DFT results

Cs3LaY2S6 (cesium lanthanum yttrium sulfide) [Cm, no. 8], in the Cs3LaSc2S6 lattice by DD-r2SCANH => calculated bandgap 3.9 eV
HgK2GeSe4 [I-42m, no. 121] by PBEsol => effective mass of electrons 0.41 m0
InScO3 (indium scandium oxide) [R3c, no. 161] by PET-MAD-S 1.6 (machine-learned potential) (remark: without LO-TO splitting) => top zone-centre optical mode 640 cm^-1
YScAg4 [C2/m] by HSE06 => formation energy from the elements -0.3 eV atom⁻¹
WTaGeSi3 [P4mm, no. 99], (100) plane strained biaxially by +1.6%, remaining dimensions unchanged by PBEsol (remark: without LO-TO splitting) => top zone-centre optical mode 363 cm^-1
Al2NP [P3m1, no. 156], under an applied pressure of 4.5 GPa by r²SCAN (remark: without LO-TO splitting) => top zone-centre optical mode 796 cm^-1
LaFeSi2 (lanthanum iron silicide) [C2/m, no. 12] by r²SCAN => length of lattice vector a 6.798 Å, length of lattice vector b 3.926 Å, length of lattice vector c 5.871 Å, calculated density 5.765 g/cc, average nearest-neighbour interatomic distance 2.532 Å, La–neighbour distance averaged over the 20 closest atoms 3.500 Å
GaIn2NSb2 [P3m1, no. 156] by PBEsol => bulk elastic modulus 56 GPa
ZrTi4VN6 (zirconium titanium vanadium nitride) [P3m1, no. 156] by PBEsol => atomic volume 10 Å³ per atom
Sn3Pb3S4Se2 [P3m1, no. 156], uniaxially strained by -1% along [0001] by r²SCAN (remark: doubtful: the cell may not be fully relaxed) => atomic volume 26 Å³ per atom
keutschite (Cu2AgAsS4) by r²SCAN => effective mass of electrons 0.11 m0
In5B2Sb7 [I-4m2, no. 119] by r²SCAN => calculated bandgap 0.0 eV
CaCd2Sb2 (calcium cadmium antimonide) [P-3m1, no. 164], under an applied pressure of 6 GPa by PBEsol (remark: without LO-TO splitting) => top zone-centre optical mode 193 cm^-1
SrCaPb2O6 (strontium calcium lead oxide) [Pmc2_1, no. 26] by HSE06 => calculated lowest direct bandgap 1.595 eV, polycrystalline shear modulus in the Voigt-Reuss-Hill approximation 59.42 GPa, VRH Young's modulus 155.0 GPa, νH 0.304, longitudinal sound speed in the polycrystalline material 5.295 km/s, transverse elastic wave velocity in the polycrystal 2.808 km/s
LiCsTeO4 [F-43m, no. 216] by PBEsol => wavenumber of the lowest-lying optical phonon at the Brillouin zone centre (negative if imaginary) -104.8 cm^-1, orientationally averaged electronic relative permittivity εr,∞ 2.504, direction-averaged n(0) 1.583, ne − no 0.000
SrLaGe4 (strontium lanthanum germanide) [I-4m2, no. 119] by r²SCAN => ab-plane electron-phonon resistivity at 300 K 77.25 micro-ohm cm, ρc (phonon-limited, 300 K) 105.0 micro-ohm cm, λep 0.948, average distance an electron travels between collisions at 300 K 3.210 nm
intermetallic TiCoBi [F-43m, no. 216] by HSE06 => calculated bandgap 1.2 eV
Bi2Se2Te [Cm, no. 8] by rVV10 => Γ-point frequency of the computational cell's topmost phonon branch 155.1 cm^-1
Li2Ga2S3Se [C2], +2.25% shear strain between [001] and [010] by vdW-DF3-opt1 => calculated bandgap 2.7 eV
In2B4As3Sb3 [P3m1, no. 156] by PBEsol => wavenumber of the lowest-lying optical phonon at the Brillouin zone centre (negative if imaginary) 26.66 cm^-1
SnGeSi [P-3m1, no. 164] by MACE-MPA-0 (machine-learned potential) => formation energy from the elements 0.1 eV atom⁻¹
InGaSe3 (indium gallium selenide) [Cc, no. 9] by PET-OMat-S (machine-learned potential) => polycrystalline shear modulus in the Voigt-Reuss-Hill approximation 14.59 GPa, VRH Young's modulus 35.66 GPa, Γ-point frequency of the computational cell's topmost phonon branch 263.4 cm^-1, νH 0.222, longitudinal sound speed in the polycrystalline material 2.903 km/s, transverse elastic wave velocity in the polycrystal 1.735 km/s
MgZnTe2 (magnesium zinc telluride) [P-4m2, no. 115], biaxial ε∥ = +1%, (100) plane by PBEsol (remark: without LO-TO splitting) => top zone-centre optical mode 272 cm^-1
CdRbSbBr3Cl3 [P1, no. 1], uniaxially strained by -1.6% along [100] by PET-OMat-S+D3(BJ) (machine-learned potential) => atomic volume 33 Å³ per atom
ScAgS2 [R-3m] by PBEsol => stiffness matrix element C44 0.48 GPa
La4Se3O4 [Amm2, no. 38] by HSE06 => length of lattice vector a 8.540 Å, length of lattice vector b 4.093 Å, length of lattice vector c 13.25 Å, calculated density 6.143 g/cc, average nearest-neighbour interatomic distance 2.462 Å [measured: a = 8.59, b = 4.101, c = 13.232 Å (diffraction, on the paper's own axes), density = 6.1 g/cm³ (single crystal, X-ray diffraction)]
infinite-layer CuCaO2, uniaxially strained by +1% along [100] by SevenNet-0 (machine-learned potential) => atomic volume 12 Å³ per atom
Sn2OFBr [Cmme, no. 67] by r²SCAN (remark: doubtful: the cell's symmetry or starting geometry may have kept it from a lower structure) => minimum distance from Sn to its nearest neighbors 2.255 Å, longest Sn bond length in the first coordination shell 2.487 Å
Mg2HgZn5Se8 (magnesium mercury zinc selenide) [P3m1, no. 156], uniaxially strained by -1.5% along [11-20] by HSE06 => atomic volume 25 Å³ per atom
wolframite-type gallium tantalate, biaxial ε∥ = +1.2%, (001) plane by HSE06 => length of lattice vector a 4.651 Å, length of lattice vector b 5.639 Å, length of lattice vector c 4.916 Å, calculated density 8.105 g/cc, average nearest-neighbour interatomic distance 1.933 Å, minimum distance from Ta to its nearest neighbors 1.902 Å [measured: GaTaO4 (P2/c): a = 4.592, b = 5.569, c = 4.965 Å (powder, Rietveld refinement, on the paper's own axes)]
KNa2BiBr6 (potassium sodium bismuth bromide) [R3, no. 146] by r2SCAN+D3(BJ)-ATM => formation energy from the elements -1.6 eV atom⁻¹
hexagonal La2O3 [P-3m1] by r²SCAN => calculated bandgap 4.2 eV [measured: band gap = 6.0 eV (approximate)]